[HSE] S₂Sc₆Se₃Si (C2/m), (0 1 0) surface, d_slab = 16.8 Å: calculated bandgap energy = 0.0 eV
[SOGGA] Au₄Cu (I4/mmm), (1 0 1) surface, d_slab = 5.7 Å: calculated bandgap energy = 0.0 eV
[GGA-PBEsol] AgCu₃Sr₄Zn₂ (Cm): calculated bandgap energy = 0.0 eV
[LDA] Al₂CoCuNi (P3m1): calculated bandgap energy = 0.0 eV
[HSE] BaBiCu (I4₁md), (1 1 0) surface, d_slab = 6.6 Å: calculated bandgap energy = 0.9 eV
[HSE] AgAlS₂ (Pna2₁): calculated bandgap energy = 3.3 eV [experimental value: AgAlS2 (I-42d): band gap = 3.13 eV (single crystal, room-temperature gap)]
[HSE06+D3] Te3SeO8 (Pm): calculated bandgap energy = 4.8 eV
[TASK] Al₂O₃ (C2/c), (0 1 0) surface, d_slab = 8.6 Å: calculated bandgap energy = 6.0 eV [experimental value: bulk Al2O3 (phase not stated): band gap = 8.8 eV (approximate)]
[HSE06+D3(BJ)] α-As: calculated bandgap energy = 0.0 eV [experimental value: As (grey amorphous): band gap = 1.2 eV (300 K)]
[r²SCAN] AlRh₄ (I4/m), (1 1 0) surface, d_slab = 12.6 Å: calculated bandgap energy = 0.0 eV
[HSEsol] Co₂GaNiY₄ (Pmm2): calculated bandgap energy = 0.0 eV
[OFR2] Al₂CoTa (P4/mmm): calculated bandgap energy = 0.0 eV
[HSE] ordered Ba₂.₅Ca₀.₅Mg₂ (P4/mmm), (1 1 0) surface, d_slab = 12.2 Å: calculated bandgap energy = 0.0 eV
[HISS] CaIn₄Zn (Cmcm), (1 1 0) surface, d_slab = 13.0 Å: calculated bandgap energy = 0.0 eV
[HSE] RuTa₂ (Fmmm): calculated bandgap energy = 0.0 eV
[HSE] orthorhombic Br₃CsPb (Pnma): calculated bandgap energy = 3.7 eV